DFT results

r²SCAN run on NbHf3C4 (Pm-3m, no. 221), P = 4 GPa finished: V/N = 12.0 Å³ per atom
PBEsol run on 2H-NiAgO2 (P6_3/mmc, no. 194) finished: V/N = 11.1 Å³ per atom [observed: NiAgO2 (R-3m): volume 11.45 Å³/atom (diffraction)]
PET-OMAD-S (machine-learned potential) run on ordered Zr0.25Ti0.75Si (Pm, no. 6) finished: V/N = 15.3 Å³ per atom
vdW-DF-cx run on PtIrMo5Nb (Pmm2, no. 25) finished: V/N = 15.6 Å³ per atom
PET-OMat-S+D3(BJ) (machine-learned potential) run on Zn2SSe (P-4m2) finished: V/N = 21.0 Å³ per atom
r²SCAN run on SbNbO4 (Cmmm, no. 65) finished: V/N = 13.4 Å³ per atom [observed: SbNbO4 (Pna21): volume 13.47 Å³/atom (diffraction)]
r²SCAN run on ordered Mg0.75Zn0.25O (R-3m, no. 166), uniaxial strain ∥ [11-20]: -0.5% finished: V/N = 9.4 Å³ per atom
r2SCAN+rVV10 run on ZrSiTe (P4/nmm, no. 129) (remark: doubtful: it relaxed to a cell whose proportions differ from the given one's by over 8%) finished: V/N = 22.4 Å³ per atom [observed: volume 21.66 Å³/atom (295 K, diffraction)]
PBE run on NaCl-type YbSe, (001) plane strained biaxially by +2% finished: V/N = 26.2 Å³ per atom [observed: unstrained YbSe (Fm-3m): volume 26.09 Å³/atom (diffraction)]
PET-MAD-S 1.6 (machine-learned potential) run on Pb5Se3Te2 (C2/m) finished: V/N = 31.8 Å³ per atom
PET-OMat-S (machine-learned potential) run on BaSeO4 (F-43m, no. 216), P = 7.5 GPa finished: V/N = 16.8 Å³ per atom [observed: BaSeO4 (Pnma) at ambient pressure: volume 15.63 Å³/atom (293 K, diffraction)]
GFN1-xTB (tight binding) run on NiSi2 (Fm-3m, no. 225), uniaxial strain ∥ [001]: +1.2% finished: V/N = 15.0 Å³ per atom [observed: unstrained NiSi2 (Fm-3m): volume 13.17 Å³/atom (diffraction)]
PBE run on ordered HgS0.5Se0.25Te0.25 (P3m1, no. 156), ordered P3m1 structure with 40% unlike-atom pairs finished: V/N = 30.6 Å³ per atom
MACE-MPA-0 (machine-learned potential) run on IrLaGe3 (I4mm, no. 107) finished: V/N = 20.3 Å³ per atom
MACE-MPA-0 (machine-learned potential) run on Mn2AlB2 MAB phase (Cmmm) finished: V/N = 9.0 Å³ per atom [observed: volume 9.35 Å³/atom (diffraction)]
PBE+D3(BJ) run on ordered SnReS3.5Se0.5 (P3m1, no. 156), (0001) plane strained biaxially by +2% finished: V/N = 20.6 Å³ per atom
MACE-MPA-0 (machine-learned potential) run on AlIr (P3m1, no. 156), (0001) plane strained biaxially by -3% finished: V/N = 13.9 Å³ per atom
PBE run on ordered Ta0.5Nb0.5P (Cm, no. 8) finished: V/N = 16.0 Å³ per atom
PET-MAD-S 1.6 (machine-learned potential) run on Ge9Si2C5 (Pm, no. 6), P = 4 GPa finished: V/N = 15.7 Å³ per atom
CHGNet 0.3.0 (machine-learned potential) run on Zn2CdS3 (P3m1, no. 156), uniaxial strain ∥ [11-20]: +3% finished: V/N = 22.3 Å³ per atom
PBEsol run on 27R-SiC, uniaxial strain ∥ [11-20]: -0.8% finished: V/N = 10.3 Å³ per atom [observed: unstrained SiC (27-layer polytype, R3m): volume 10.34 Å³/atom (diffraction)]
rVV10 run on MnPS4 (C2/m, no. 12) finished: V/N = 20.9 Å³ per atom
PW91 run on ordered Sn0.25Ge0.125Si0.625 (Cm, no. 8) finished: V/N = 24.3 Å³ per atom
vdW-DF-cx run on LiCuBi (F-43m) finished: V/N = 21.0 Å³ per atom